Crystal  Space group  Case  Method  Remark  Result  observed
cotunnite-type BaBr2 (001)  -  4.9 Å film  PBEsol+D3(BJ)  doubtful: it includes the strain energy of another functional's geometry  surface energy 0.34 J/m2  -
TiO2(B)  C2/m, No. 12  (110) surface plane, 3.6 Å film  HSEsol  -  ionization energy 8.64 eV  TiO2 (P42/mnm): ionisation energy = 8 eV ((110) face)
Y2Ni2Al intermetallic  Immm, No. 71  (100) surface plane, 6.2 Å film  DFT-PBEsol  -  work function 3.54 eV  -
Pt3TeSe5  R3, No. 146  -  DFT (LDA)  doubtful: it includes the strain energy of another functional's geometry  energy of mixing from PtSe2 and PtTe2 in the P-3m1 structure 13.37 meV/atom  -